DFT results

compound; space group; case; experiment; functional; remark; theoretical bandgap [eV]
BaPbTi2O6; Pmm2; -; -; r2SCAN+rVV10; -; 2.22
CoNiGe4; R-3m; [0001] axis strained uniaxially by +1%; -; DFT (r2SCAN); -; 0.00
TiMoN2; P-6; [1-100] axis strained uniaxially by -1%; -; DFT-PBEsol; -; 0.00
3R-MoSSe; -; -; MoSSe (P3m1): band gap 1.96 eV (film, 1 layer, 13 K, scanning tunnelling spectroscopy); GW (G0W0@PBEsol); -; 0.96
CsTlCl3; Fm-3m; -; CsTlCl3 (double perovskite): band gap 2.5 eV (indirect); DFT (r2SCAN); -; 1.24
ZrHfO4; P2_1; -; -; DFT (r2SCAN); -; 4.25
Pb2SnTiO6; P4mm; -; -; HSEsol; -; 3.44
Bi3V3N8; Pm; -; -; rev-vdW-DF2; -; 0.75
TaSi5C6; P3m1; +3% biaxial (0001) strain at constant perpendicular cell length; -; r2SCAN+rVV10; -; 0.00
InSbSe3; R3m; -; InSbSe3 (α, orthorhombic): band gap 1.1 eV; HSE06@PBE; -; 0.47
Zn4SSe2Te; Amm2; -; -; HSE06@PBE; -; 1.68
CdZnSeTe; P3m1; +1.5% biaxial strain parallel to (11-20); -; hybrid DFT (HSE06); -; 1.39
Cd2MgS3; I-4m2; lattice fixed to that of Cd2MgSe3; -; HSE06@PBE; -; 2.28
EuGa2S2Se2; Pm; +3% biaxial (001) strain at constant perpendicular cell length; -; DFT-PBE; doubtful: the gap is so narrow that the bands may be crossed or inverted; 0.02
anatase TiO2; I4_1/amd; +3% biaxial strain parallel to (001); unstrained TiO2 (anatase, I41/amd): band gap 3.2 eV (bulk value); hybrid DFT (HSE06); -; 3.39
Nb2WMoSe8; Pmm2; [001] axis strained uniaxially by -2.25%; -; r2SCAN+rVV10; -; 0.00
HfZrNb2O8; P422; on the lattice of HfZrTi2O8; -; DFT-PBE; -; 0.00
FeAuNi2; Pmma; -; -; DFT-PBEsol; -; 0.00
wurtzite ZnS; P6_3mc; [0001] axis strained by +1%, remaining dimensions unchanged; unstrained ZnS (2H, P63mc): band gap 3.91 eV (2 K, gap at Gamma); DFT-PBE; -; 2.01
Al3P2As; Cm; -; -; RPBE; -; 1.58
MnSe; P6_3/mmc; +1% biaxial strain parallel to (10-10); unstrained MnSe (NaCl type, Fm-3m): band gap 2.5 eV; DFT-PBEsol; -; 0.00
cubic WO3; -; [001] axis strained uniaxially by -1.5%; unstrained WO3 (phase not stated): band gap 2.7 eV (indirect, approximate); GW (G0W0@PBE); -; 0.88
Sc3C2I; P-3m1; -; -; TASK; -; 1.01
In2PN; P3m1; under 2 GPa pressure; -; AM05; -; 0.00
Pt3TeSe5; P3m1; -; -; LDA (VWN); -; 0.00
ZrPtSi; Pnma; +2.25% biaxial strain in the (001) plane, other dimensions held; -; DFT-PBE; -; 0.00
NbRu2Al; Fm-3m; -; -; DFT (r2SCAN); -; 0.00
Cs2TaNbO6; Pmm2; -; -; HSE06@PBE; -; 3.84
Ni3Cu3Sn2; Pm; -; -; optB88-vdW; -; 0.00
KCdCl3; Pm-3m; -; -; hybrid DFT (HSE06); -; 2.75
In2Al2O3S3; R3; under 10 GPa pressure; -; DFT-PBE; -; 0.00
Li2CaSiO4; I-42m; under 5 GPa pressure; -; SCAN; -; 6.46